Within rVV10, As₂SeTe₂ (space group R-3m, no. 166) is found to have a modulus of rigidity (Hill average) of 22.77 GPa, an E_VRH of 56.84 GPa, an elastic stiffness constant C11 of 93.21 GPa, an elastic stiffness constant C12 of 21.20 GPa and an elastic stiffness constant C13 of 23.15 GPa.

Within DFT-r2SCAN, AlGaNi₂Mn₂Ti₂ (space group P-4m2, no. 115) is found to have a modulus of rigidity (Hill average) of 113.3 GPa, an E_VRH of 283.3 GPa, an elastic stiffness constant C11 of 344.9 GPa, an elastic stiffness constant C12 of 100.6 GPa, an elastic stiffness constant C13 of 121.4 GPa and an elastic stiffness constant C33 of 324.4 GPa.

Within EAM (force field), Cu₆NiCo (space group P4/mmm, no. 123) is found to have a modulus of rigidity (Hill average) of 58.48 GPa, an E_VRH of 152.7 GPa, an elastic stiffness constant C11 of 230.5 GPa, an elastic stiffness constant C12 of 52.14 GPa, an elastic stiffness constant C13 of 110.1 GPa and an elastic stiffness constant C33 of 172.3 GPa.

Within PET-OMat-S+D3(BJ) (machine-learned potential), AlSCl (space group P2₁/m, no. 11) is found to have a modulus of rigidity (Hill average) of 9.43 GPa, an E_VRH of 23.39 GPa and a Poisson's ratio (Hill) of 0.240.

CdMg₃RbP₃ (space group Pmm2, no. 25) was studied in DFT (LDA), where its modulus of rigidity (Hill average) equals 20.81 GPa, its E_VRH equals 52.86 GPa, its Poisson's ratio (Hill) equals 0.270, its aggregate compressional wave velocity VP equals 4.477 km/s and its polycrystalline shear wave velocity equals 2.511 km/s.

Within PET-OMat-S (machine-learned potential), TaCo4Si5 (space group P4/mmm) (on the lattice of TaCo4Al5) is found to have a modulus of rigidity (Hill average) of 24.10 GPa, an E_VRH of 68.37 GPa, an elastic stiffness constant C11 of 180.0 GPa, an elastic stiffness constant C12 of 115.4 GPa, an elastic stiffness constant C13 of 130.0 GPa and an elastic stiffness constant C33 of 148.9 GPa.

Within MACE-MPA-0 (machine-learned potential), AgAu₂Sc₃ (space group P4/mmm, no. 123) is found to have a modulus of rigidity (Hill average) of 37.46 GPa, an E_VRH of 97.00 GPa, an elastic stiffness constant C11 of 118.0 GPa, an elastic stiffness constant C12 of 61.28 GPa, an elastic stiffness constant C13 of 59.91 GPa and an elastic stiffness constant C33 of 110.7 GPa.

CaLaInSn (space group Amm2) was studied in PET-MAD-S 1.6 (machine-learned potential), where its modulus of rigidity (Hill average) equals 26.33 GPa, its E_VRH equals 66.31 GPa, its Poisson's ratio (Hill) equals 0.259, its aggregate compressional wave velocity VP equals 3.840 km/s, its polycrystalline shear wave velocity equals 2.190 km/s and its Debye temperature ΘD from the average sound velocity equals 230.2 K.

Within r2SCAN+D3(BJ), C₆H₉GaF₃NO (space group P2₁/c, no. 14) is found to have a modulus of rigidity (Hill average) of 7.24 GPa, an E_VRH of 18.70 GPa and a Poisson's ratio (Hill) of 0.291.

Within DFT-PBEsol, CoIr2In3 (space group P-3m1) is found to have a modulus of rigidity (Hill average) of 29.79 GPa, an E_VRH of 84.62 GPa, an elastic stiffness constant C11 of 266.0 GPa, an elastic stiffness constant C12 of 146.4 GPa, an elastic stiffness constant C13 of 117.5 GPa and an elastic stiffness constant C33 of 301.5 GPa.

Within DFT-r2SCAN, rubidium oxide (space group Fm-3m, no. 225) (on the lattice of K2O) is found to have a modulus of rigidity (Hill average) of 18.18 GPa, an E_VRH of 49.52 GPa, an elastic stiffness constant C11 of 110.6 GPa, an elastic stiffness constant C12 of 34.33 GPa and an elastic stiffness constant C44 of 10.51 GPa.

IrNiRu₄Ta₂ (space group P4/mmm, no. 123) was studied in SevenNet-0 (machine-learned potential), where its modulus of rigidity (Hill average) equals 40.98 GPa, its E_VRH equals 117.0 GPa, its elastic stiffness constant C11 equals 327.6 GPa, its elastic stiffness constant C12 equals 240.0 GPa, its elastic stiffness constant C13 equals 239.1 GPa and its elastic stiffness constant C33 equals 319.3 GPa.

Within PET-OMat-S (machine-learned potential), NiV₇ (space group Im-3m, no. 229) is found to have a modulus of rigidity (Hill average) of 31.73 GPa, an E_VRH of 89.94 GPa, an elastic stiffness constant C11 of 279.5 GPa, an elastic stiffness constant C12 of 132.7 GPa, an elastic stiffness constant C44 of 16.65 GPa and a Poisson's ratio (Hill) of 0.417.

hcp ruthenium (space group P6₃/mmc, no. 194) was studied in GFN1-xTB (tight binding), where its modulus of rigidity (Hill average) equals 146.8 GPa, its E_VRH equals 359.3 GPa, its total energy with respect to the face-centered cubic phase equals -24.56 meV atom⁻¹, its Poisson's ratio (Hill) equals 0.224, its aggregate compressional wave velocity VP equals 5.878 km/s and its polycrystalline shear wave velocity equals 3.506 km/s. Measurements on it find a shear modulus of 171 GPa (hcp, 298 K, approximate), a Young's modulus of 414 GPa (static), a Poisson's ratio of 0.25 (hcp, 298 K, annealed), a longitudinal speed of sound of 6.78 km/s (single crystal, 295 K) and a transverse speed of sound of 3740 m/s (hcp).

RuScSrBaO₆ (space group F-43m, no. 216) was studied in SevenNet-0 (machine-learned potential) (remark: not the ground state), where its modulus of rigidity (Hill average) equals 68.29 GPa, its E_VRH equals 176.7 GPa, its elastic stiffness constant C11 equals 238.0 GPa, its elastic stiffness constant C12 equals 95.22 GPa, its elastic stiffness constant C44 equals 66.30 GPa and its Poisson's ratio (Hill) equals 0.294.

Within PET-OMat-S (machine-learned potential), Al₄CuCo₂ (space group C2/m, no. 12) is found to have a modulus of rigidity (Hill average) of 41.87 GPa, an E_VRH of 111.2 GPa, a Poisson's ratio (Hill) of 0.328, an aggregate compressional wave velocity VP of 5.693 km/s, a polycrystalline shear wave velocity of 2.880 km/s and a Debye temperature ΘD from the average sound velocity of 402.7 K.